Simulation summary

formula & space group & system & functional & remark & result & observed \\
\hline
Bi$_4$O$_4$TeSe & Cmmm & - & r2SCAN & - & mean electron mass 0.16 m_e & - \\
wurtzite HgTe & P63mc & +2.4% biaxial strain in the (11-20) plane, other dimensions held & Stillinger-Weber (force field) & without LO-TO splitting & top optical phonon 163 cm-1 & HgTe (zinc blende, F-43m): highest zone-centre phonon = 116 cm⁻¹ (film, 1.5 K, resonant Raman scattering) \\
CdI2-type MgI2 & P-3m1 & +2.4% biaxial strain in the (0001) plane & CHGNet 0.3.0+D3(BJ) (machine-learned potential) & without LO-TO splitting & top optical phonon 84 cm-1 & - \\
SrPd$_2$As$_2$ & I4/mmm & at p = 2 GPa & WC & - & computed band gap 0.00 eV & SrPd2As2 (I4/mmm) at ambient pressure: band gap = 0 eV (a metal, no gap) \\
germanium & Ia-3 & - & GFN1-xTB (tight binding) & - & density of states within about 0.2 eV of the Fermi level 0.176 states/eV per atom; energy relative to the P63/mmc structure 134.5 meV/atom & - \\
CdHgZnS$_3$ & P3m1 & +1% equibiaxial strain in (0001) & PBE0@PBE & - & computed smallest direct gap 2.072 eV & - \\
PbSnSSe & R3m & - & PET-OMAD-S (machine-learned potential) & - & volume 26.0 Å³/atom & - \\
normal spinel magnesium orthostannate & Fd-3m & - & WC & - & volume 11.5 Å³/atom & - \\
ordered Ge$_{1.5}$Si$_{1.5}$N$_4$ & Imm2 & ε_[100] = -4.5%, uniaxial & HSE06@PBE & - & computed smallest direct gap 3.580 eV & - \\
LaRhSi$_3$ & I4mm & [100], [001] shear strain component = +3.6% & r2SCAN & - & lowest optical phonon at the zone centre (negative if imaginary) 126.4 cm⁻¹ & - \\
MgZnSi2O6 & R3 & -3.6% uniaxial strain along [11-20] & PBEsol & doubtful & hole mass (harmonic mean over directions) 2.005 m_e & - \\
ordered Hf$_{0.4}$Zr$_{0.2}$Ti$_{0.4}$N & I4/mmm & - & PBE & - & density of states within about 0.2 eV of the Fermi level 0.382 states/eV per atom & - \\
PbSi$_4$CGe$_4$ & R3m & - & PET-MAD-S 1.6 (machine-learned potential) & without LO-TO splitting & top optical phonon 741 cm-1 & - \\
CdZnTiSe$_4$ & I-4 & - & PBEsol & - & lattice constant a 5.568 Å; lattice constant c 11.36 Å; density 5.107 g/cm³; mean distance to the nearest neighbour 2.441 Å; shortest distance from Se to its first shell of neighbours 2.398 Å; longest distance from Se to its first shell of neighbours 2.632 Å & - \\
GeSb2S4 & R-3m & - & SevenNet-l3i5 (machine-learned potential) & - & lowest optical phonon at the zone centre (negative if imaginary) 16.83 cm⁻¹ & - \\
NiAs-type platinum monobismuthide & - & - & PET-OMat-S (machine-learned potential) & without LO-TO splitting & top optical phonon 155 cm-1 & - \\
CuZnCl$_4$ & P-4m2 & - & PBE+D3 & - & net moment 0.16 μB/atom & - \\
Mn$_2$PBr & R-3m & - & SevenNet-0 (machine-learned potential) & not the ground state & elastic constant C44 7.62 GPa; Poisson's ratio (Hill average) 0.375; longitudinal speed of sound in a polycrystal 4.246 km/s; transverse speed of sound in a polycrystal 1.901 km/s; elastic Debye temperature 237.5 K & - \\
TiSi5C6 & P3m1 & +0.5% uniaxial strain along [11-20] & PBEsol & - & energy relative to the unstrained cell 0.292 meV/atom; uniaxial stress, positive in tension 1.960 GPa & - \\
GdYNi10 & Pmmm & - & PBE+U & - & energy of formation -0.31 eV/atom & - \\
ordered Mg$_{0.5}$Zn$_{0.5}$O & R-3m & - & HSE06@PBE & - & computed band gap 4.48 eV & Mg0.5Zn0.5O (alloy): band gap = 4.5 eV (film) \\
YSn$_2$Pb & P4/mmm & - & LDA & - & elastic constant C33 82.65 GPa; elastic constant C44 30.35 GPa; Poisson's ratio (Hill average) 0.372 & - \\
PdAuSn$_8$ & C222 & -1.6% equibiaxial strain in (010) & PBEsol & - & longest distance from Sn to its first shell of neighbours 3.038 Å; strain normal to the (010) plane 2.009 % & - \\
CuAlGeSe4 & I-4 & +1% biaxial strain in the (100) plane & PBEsol & - & hole mass (harmonic mean over directions) 0.273 m_e; energy relative to the unstrained cell 0.869 meV/atom; mean in-plane stress, positive in tension 0.641 GPa & - \\